Calculated properties

| crystal | symmetry | system | method | result | experiment |
|---|---|---|---|---|---|
| spinel magnesium orthogermanate | - | - | TASK | calculated band gap 5.24 eV | Mg2GeO4 (spinel, Fd-3m): optical gap = 5.1 eV (film, spectroscopic ellipsometry) |
| Cu2TiSe3 | C2/m | - | r2SCAN meta-GGA | volume 19.5 Å³/atom | - |
| In2TiO5 | Pnma | - | G0W0@r2SCAN (with r2SCAN's spin-orbit coupling added) | calculated least direct gap by G0W0 with spin-orbit coupling 3.83 eV; calculated excess of the least direct gap over the band gap by G0W0 with spin-orbit coupling 0.02 eV | - |
| MgZn3O4 | Pmn21 | - | r2SCAN+rVV10 | density 5.04 g/cm³; energy above competing phases 30 meV/atom; cohesive energy 4.26 eV/atom | - |
| ottemannite ditin trisulfide | - | - | G0W0@r2SCAN | complexity factor of the electrons by G0W0 7.2; electron mass by G0W0, in the lightest direction 0.34 mₑ; electron mass by G0W0, in the heaviest direction 3.35 mₑ; assured complexity factor of the electrons by G0W0 5.7; assured density-of-states mass of the electrons by G0W0 1.52 mₑ | - |
| ZrMoGe | Pnma | - | a calculation of the electrons' pair interaction (RPA screening on LDA's bands) | screened Coulomb repulsion μ 0.20 | - |
| AgCuGa2Te2Se2 | C2 | - | r2SCAN+rVV10 | formation energy -0.40 eV/atom | - |
| La3TiO | Pm-3m | - | r2SCAN+rVV10 | bulk modulus 62 GPa | - |
| dinickel nitride | P4/mmm | - | phonons alone in PBEsol, at 300 K | mean free path of electrons at 300 K 2.0 nm | - |
| Tm3GaN | Pm-3m | (110) surface | r2SCAN meta-GGA | work function 2.85 eV | - |
| K3Se2S | P-62m | - | r2SCAN meta-GGA | hole mass in the heaviest direction 3.64 mₑ; holes' distance to the next band at their edge 0.00 eV; holes' least distance to the next band, among the states near their edge 0.00 eV; distance from the holes' edge to the other spin's 0.00 eV | - |
| CdSiBi2 | I-42d | - | r2SCAN+rVV10 | free path beyond which half of the heat is carried at 300 K by the Boltzmann equation in r2SCAN 10.2 nm; share of the heat-carrying phonons' scattering that is by four-phonon collisions at 300 K by the Boltzmann equation in r2SCAN 29.5 % | - |
| BaCu2Ge | Pmmn | - | GGA-PBEsol | resistivity at 300 K of a square wire 8 nm wide 41.0 μΩ cm | - |
| YZrSb | I4/mmm | (001) slab | r2SCAN meta-GGA | work function 2.41 eV | - |
| Mg2ZnSeS2 | Cmc21 | - | r2SCAN meta-GGA | lattice thermal conductivity in its best direction at 300 K by the Boltzmann equation in r2SCAN 12.93 W/(m K) | - |
| IGZO | R3m | - | derived from AMSET without the carriers' screening of phonons (r2SCAN's bands fitted to HSE06's, with spin-orbit coupling), and from the phonons' Boltzmann equation (r2SCAN) | peak figure of merit with electrons at 900 K for the lattice scaled from 300 K 0.0361 | - |
| Pd8CuGe2 | Immm | - | r2SCAN meta-GGA | resistivity at 300 K of a square wire 8 nm wide in r2SCAN, with any correction for spin-orbit coupling 26.0 μΩ cm; Drude lifetime of the electrons at 300 K in r2SCAN, with any correction for spin-orbit coupling 19.9 fs; phonon-limited resistivity at 77 K by Ziman's formula in r2SCAN, with any correction for spin-orbit coupling 2.45 μΩ cm; plasma energy in r2SCAN, with any correction for spin-orbit coupling 4.33 eV; rise of the phonon-limited resistivity with temperature at 300 K in r2SCAN, with any correction for spin-orbit coupling 0.351 % per K; ratio of the highest to the lowest resistivity by direction in r2SCAN, with any correction for spin-orbit coupling 1.39 | - |
| In2Te2Se | Cc | temperature: 600, bands: hse06, carriers: electrons, doping: 19 | phonons at Γ and the response to a field (r2SCAN+rVV10) | static permittivity, as AMSET was given it 12.4; polar phonon's effective energy 15 meV | - |
| GdTiO3 | Pnma | - | r2SCAN+U | shear modulus 76 GPa; Young's modulus 200 GPa | - |
| luzonite-type Ga3AlAs4 | - | - | G0W0@r2SCAN | electrons' onset of fast impact ionisation by G0W0 5.63 eV; calculated band gap by G0W0, as the ionisation rates use it 1.90 eV; holes' onset of fast impact ionisation by G0W0 5.0 eV; lifetime of electrons 15 eV above the conduction bottom by G0W0 0.52 fs | Ga0.75Al0.25As (alloy, F-43m): band gap = 1.81 eV (film, 300 K, direct, reflectivity) |
| B-phase vanadium(IV) oxide | - | - | r2SCAN+U | bulk modulus 178 GPa | VO2 (C2/m): bulk modulus = 129.1 GPa (nanostructure, X-ray diffraction in a diamond anvil cell) |
| Zr4Ru | I4/m | - | r2SCAN meta-GGA | volume 20.7 Å³/atom | - |
| Pd8Ge2Si | C2/m | - | r2SCAN meta-GGA | plasma energy in r2SCAN 4.77 eV; resistivity at 300 K of a square wire 8 nm wide in r2SCAN 23.3 μΩ cm; phonon-limited resistivity at 77 K by Ziman's formula in r2SCAN 3.81 μΩ cm; Drude lifetime of the electrons at 300 K in r2SCAN 11.4 fs; rise of the phonon-limited resistivity with temperature at 300 K in r2SCAN 0.349 % per K; ratio of the highest to the lowest resistivity by direction 2.42 | - |
| tin ditelluride | P-3m1 | (0001) slab | r2SCAN meta-GGA | surface energy 0.04 J/m2 | - |